Calculated properties

- W2MoSi6 in C222: MACE-MPA-0 (machine-learned potential) volume 13.4 Å³ per atom
- L10 ZnPd, +2% uniaxial deformation along [100]: PBE volume 14.5 Å³ per atom [measured: unstrained ZnPd (P4/mmm): volume 14.06 Å³/atom (diffraction)]
- tetragonal Sn2Pb3Se2Te3 in I4mm, #107, under 6 GPa: r²SCAN volume 28.6 Å³ per atom
- tetragonal Ti2HfSr3O9 in P4/mmm, #123: MACE-MPA-0+D3(BJ) (machine-learned potential) volume 12.7 Å³ per atom
- Ti in Fm-3m: PBEsol volume 16.6 Å³ per atom [measured: Ti (P63/mmc): volume 17.66 Å³/atom (diffraction)]
- alpha-Mg3Bi2 in P-3m1: PW91 volume 29.1 Å³ per atom
- hexagonal MgRbBO3 in P63/mmc, #194: PBEsol volume 11.6 Å³ per atom
- rhombohedral CdB2HfO6 in R-3, #148, +1.6% isotropic strain within the (0001) plane: PBEsol volume 10.9 Å³ per atom
- rhombohedral ordered ZnGa0.5In1.5O4 in R-3m, #166: r2SCAN+D4 volume 12.1 Å³ per atom
- WAs in I41md: MACE-MPA-0 (machine-learned potential) volume 16.0 Å³ per atom
- orthorhombic ordered PtIn1.5Al0.5 in Cmmm, #65, -4.5% isotropic strain within the (001) plane: PBEsol volume 19.5 Å³ per atom
- cristobalite-type GeO2 in P41212, #92: PBE+D3(BJ) volume 14.6 Å³ per atom [measured: GeO2 (P42/mnm): volume 9.21 Å³/atom (diffraction)]
- rhombohedral NbTaCuNaO6 in R3, #146: r2SCAN+rVV10 volume 11.3 Å³ per atom
- 2H-MnBaO3 in P63/mmc, #194: r²SCAN volume 13.7 Å³ per atom [measured: volume 13.54 Å³/atom (diffraction)]
- tetragonal Fe2CaPAs in I4mm, #107, -2% uniaxial deformation along [100]: PBEsol volume 14.8 Å³ per atom
- monoclinic TaWS3Se in Cm, #8: PBE+D3(BJ) volume 18.5 Å³ per atom